Simulation summary

Task: estimate the PET-OMat-S (machine-learned potential) result for rhombohedral In4GaAsSb4 [R3m].
Answer: formation energy -0.1 eV/atom

Task: estimate the DFT-PBEsol result for rhombohedral Zr2VRe [R-3m].
Answer: density of states within about 0.4 eV of the Fermi energy 0.941 states/eV per atom, G_H 58.94 GPa, isotropic Young's modulus in the Voigt–Reuss–Hill (VRH) scheme 157.0 GPa, c11 229.2 GPa, c12 114.8 GPa and c13 119.2 GPa

Task: estimate the DFT-PBEsol result for monoclinic BaSr2CaS4 [P2/m].
Answer: mean atomic volume 27 A^3/atom

Task: estimate the PET-OMAD-S (machine-learned potential) result for ScRhZn3Cd [R3m] (remark: doubtful: the cell and its end members may not have kept one structure).
Answer: formation energy referenced to the F-43m phases of ScRhZn4 and ScRhCd4 33.96 meV/atom

Q: What does DFT-r2SCAN give for orthorhombic WTa3 [Cmmm]?
A: The lowest optical phonon frequency at Γ (imaginary shown as negative) is 72.31 cm⁻¹, the λ_ep is 0.712 and the electron mean free path λ (300 K) is 4.867 nm.

Q: What does DFT-PBEsol give for BaCu2HfS4 [I222]?
A: The mean atomic volume is 23 A^3/atom.

Q: What does SCAN give for rhombohedral Hf2PdAl3 [R-3m]?
A: The formation energy is -0.7 eV/atom.

Q: What does DFT-PBEsol give for monoclinic Cs2Al2Se3S [Pm]?
A: The electron band mass is 0.32 m_0.

Q: What does rVV10 give for cubic TlPN2 [Fd-3m] (in the CsPN2 lattice) (remark: without LO-TO splitting)?
A: The ω_max(Γ) is 1117 cm⁻¹.

Experiment gives TiSe2 (P-3m1) a volume of 21.80 Å³/atom (diffraction).
Q: What does rVV10 give for 1T-TiSe2 [P-3m1]?
A: The mean atomic volume is 22 A^3/atom.

Task: estimate the DFT-r2SCAN result for monoclinic Li2AcBSe3S [Cm].
Answer: static dielectric constant κ 11

Q: What does rVV10 give for triclinic TaNbTiSnS8 [P-1] (remark: doubtful: the cell and its end members may not have kept one structure)?
A: The formation energy referenced to the P-1 phases of Nb2TiSnS8 and Ta2TiSnS8 is -0.961 meV/atom.